First-principles data

In the lab, Ti (P63/mmc) shows a volume of 17.66 Å³/atom (diffraction). DFT (PBE) gives alpha-Ti (P6_3/mmc) a cell volume per atom of 17.4 Å³/atom.